DFT results

According to DFT (r2SCAN), CaZn2AsN (space group Cmcm) has a volumetric mass density of 5.24 g/cc, a decomposition energy ΔEd (compound minus competing phases) of 93 meV/atom and a crystal binding energy relative to isolated atoms of 3.12 eV atom⁻¹. At the DFT (r2SCAN) level, cubic Ti4Ir7Ge6 (space group Im-3m) shows a magnetic moment of 0.0 μB per atom. According to DFT (r2SCAN), the (131) surface of Pt3CuAl (space group Cmcm) has a specific surface energy of 1.9 J/m². According to DFT (r2SCAN), orthorhombic SrCuO2 has a compression modulus of 101 GPa. According to DFT (r2SCAN), the (211) surface of cubic Sc2NiGa (space group Fm-3m) has a specific surface energy of 1.6 J/m². At the the study of a defect (r2SCAN+rVV10, along one configuration coordinate) level, a substitutional phosphorus impurity at the sulfur site (P_S) in tetragonal CdZn2BeS4 (space group I-42m) shows an acceptor emission bandwidth at RT of 0.35 eV and a Huang-Rhys factor of the defect of 9.9. At the DFT (r2SCAN) level, the (0001) surface of rhombohedral KGdN2H2 (space group R-3m) shows a specific surface energy of 0.2 J/m². According to DFT (r2SCAN), the (10-2) surface of monoclinic YThSi2 (space group P2_1/m) has a specific surface energy of 1.3 J/m². At the r2SCAN+D3 level, hexagonal Cs3O (space group P6_3/mcm) shows a formation enthalpy of -0.9 eV atom⁻¹. At the DFT (r2SCAN) level, LiPa3O8 (space group I4/mmm) shows a V/N of 13 A^3/atom. At the DFT (r2SCAN) level, tetragonal ordered Zr0.5Ti0.5In (space group I4/mmm) shows a volumetric mass density of 7.43 g/cc, a decomposition energy ΔEd (compound minus competing phases) of 16 meV/atom, a crystal binding energy relative to isolated atoms of 4.14 eV atom⁻¹ and a DOS at EF of 0.59 per eV per atom. When Cu2SiS3 (Cc) is measured, the band gap is 2.56 eV (powder). According to r2SCAN+rVV10, monoclinic Cu2SiS3 has a calculated E_gap of 1.6 eV. At the DFT (r2SCAN) level, monoclinic CuAl3PN5 (space group P2_1) shows a modulus of rigidity of 112 GPa and an elastic modulus (E) of 284 GPa. At the DFT (r2SCAN) level, Mn4Ge3Si (space group R3) shows a V/N of 13 A^3/atom. According to DFT (r2SCAN), monoclinic Sn(PO4)F (space group C2/c) has a V/N of 13 A^3/atom. According to DFT (r2SCAN), monoclinic NaLi2Ni2O4 (space group C2/m) (remark: the magnetic order is undecided) has a maximum local moment m_max of 0.40 μ_B, a μ_0M_s of 0.13 T, a magnitude of the spin polarisation of the Fermi-level density of states of 100 % and an energy gain of the FM state over the most stable alternative spin configuration of 0.0 meV per magnetic atom. At the r2SCAN+rVV10 level, monoclinic Tl2Si2O7 (space group C2/m) shows a volumetric mass density of 6.86 g/cc, a decomposition energy ΔEd (compound minus competing phases) of 11 meV/atom and a crystal binding energy relative to isolated atoms of 5.16 eV atom⁻¹. Experiment gives Ta2O5 (phase not stated) a band gap of 3.9 eV. According to DFT (r2SCAN), tetragonal Ta2O5 (space group I4/mmm) has a calculated E_gap of 1.8 eV. According to DFT (r2SCAN), the (201) surface of paracelsian (BaAl2Si2O8) has a specific surface energy of 0.9 J/m². According to the study of a defect (r2SCAN, against HSE06's band edges), a hydrogen interstitial (H_i) in monoclinic Cu2HgGeSeS3 (space group Cm) has a defect formation energy at mid-gap under the most favorable growth conditions of 1.34 eV. At the r2SCAN+U level, monoclinic LaMn2AuTe2O12 (space group C2/c) shows a V/N of 13 A^3/atom. At the r2SCAN+U level, triclinic LiCuO2 (space group P-1) shows a volumetric mass density of 4.64 g/cc and a decomposition energy ΔEd (compound minus competing phases) of 20 meV/atom. According to DFT (r2SCAN), triclinic ZnIn6Al2SnN10 (space group P1) has a volumetric mass density of 6.33 g/cc and a decomposition energy ΔEd (compound minus competing phases) of 25 meV/atom. According to r2SCAN+rVV10, monoclinic RhTe (space group P2_1/c) has a magnetic moment of 0.0 μB per atom. According to the study of adsorption in BEEF-vdW (on RPBE's structures), the (0001) surface of Ag48In15P (space group P-6m2) (slab: large) has a BEEF-vdW ensemble spread of the H* binding energy of 0.24 eV, a BEEF-vdW ensemble spread of the Cl* binding energy of 0.17 eV and a BEEF-vdW ensemble standard deviation of E_ads(H) − E_ads(Cl) of 0.20 eV. According to r2SCAN+rVV10, MgSc2HfTe6 (space group P-31c) has a formation enthalpy of -1.2 eV atom⁻¹. According to DFT (r2SCAN), tetragonal BaAg2SiSe4 (space group I-42m) has a formation enthalpy of -0.9 eV atom⁻¹. At the DFT (r2SCAN) level, Mg2Ir3Si (space group P63/mmc) shows a compression modulus of 192 GPa. At the DFT (r2SCAN) level, trigonal ZrTaBe2Si2 (space group P-3m1) shows a volumetric mass density of 7.08 g/cc, a decomposition energy ΔEd (compound minus competing phases) of 78 meV/atom, a crystal binding energy relative to isolated atoms of 5.64 eV atom⁻¹ and a DOS at EF of 0.27 per eV per atom. At the r2SCAN+U level, Bi14Mg3Ni5As2O48 (space group P2) shows a modulus of rigidity of 72 GPa and an elastic modulus (E) of 187 GPa. At the r2SCAN+rVV10 level, the (110) surface of Heusler Ru2HfSn (space group Fm-3m) shows a specific surface energy of 2.5 J/m². According to DFT (r2SCAN), trigonal ThNi7 (space group P-3m1) has a volumetric mass density of 10.32 g/cc, a decomposition energy ΔEd (compound minus competing phases) of 24 meV/atom, a crystal binding energy relative to isolated atoms of 5.06 eV atom⁻¹ and a DOS at EF of 1.01 per eV per atom.